Simulation summary

PBE+D3(BJ) gives trigonal WSTe [P-3m1, no. 164] a volume per atom of 20.7 Å³ per atom.
MACE-MPA-0 (machine-learned potential) predicts that rhombohedral WNb [R-3m, no. 166] has a volume per atom of 17.6 Å³ per atom.
MACE-MPA-0 (machine-learned potential) gives RuNi2Ga [Fm-3m] a volume per atom of 12.6 Å³ per atom.
r²SCAN gives orthorhombic RhIr [Pmmm, no. 47] (-0.5% uniaxial strain along [001]) a volume per atom of 14.0 Å³ per atom.
In the lab, ZnLi (Fd-3m) shows a volume of 15.14 Å³/atom (diffraction). PBE+D3 predicts that rhombohedral ZnLi [R-3m, no. 166] has a volume per atom of 13.9 Å³ per atom.
SevenNet-l3i5 (machine-learned potential) predicts that NaLi2F3 [I4/mmm] (+1% uniaxial strain along [001]) has a volume per atom of 10.3 Å³ per atom.
Experiment gives unstrained TiSi2 (Fddd) a volume of 14.14 Å³/atom (diffraction). GGA-PBE gives C49-titanium disilicide (-1% uniaxial strain along [010]) a volume per atom of 14.3 Å³ per atom.
When TaC (Fm-3m) is measured, the volume is 11.04 Å³/atom (diffraction). DFT-LDA predicts that hexagonal tantalum carbide [P63/mmc, no. 194] (started as wurtzite) has a volume per atom of 12.6 Å³ per atom.
GGA-PBEsol predicts that K2ClBr [Cm] has a volume per atom of 32.8 Å³ per atom.
SevenNet-l3i5 (machine-learned potential) gives tetragonal Re2CuNaO8 [I-4, no. 82] a volume per atom of 15.4 Å³ per atom.
r²SCAN predicts that trigonal ordered Si0.5Ge0.25Sn0.25 [P3m1, no. 156] has a volume per atom of 23.9 Å³ per atom.
GGA-PBE gives hexagonal ordered W0.25Mo0.75N [P-6m2, no. 187] a volume per atom of 10.2 Å³ per atom.
As measured, unstrained Si3N4 (P63/m) has a volume of 10.42 Å³/atom (diffraction). SevenNet-0 (machine-learned potential) gives willemite-II silicon nitride [I-43d, no. 220] (+1% uniaxial strain along [001]) a volume per atom of 9.8 Å³ per atom.
Experimentally, Na2WO4 (Fd-3m) has a volume of 13.59 Å³/atom (298 K, diffraction). r²SCAN predicts that cubic sodium tungstate has a volume per atom of 13.4 Å³ per atom.
MACE-MPA-0 (machine-learned potential) gives Li2PbSn [P4/mmm] (+3% uniaxial strain along [110]) a volume per atom of 22.0 Å³ per atom.
r²SCAN gives trigonal Al2LuYO6 [P-3m1, no. 164] a volume per atom of 11.5 Å³ per atom.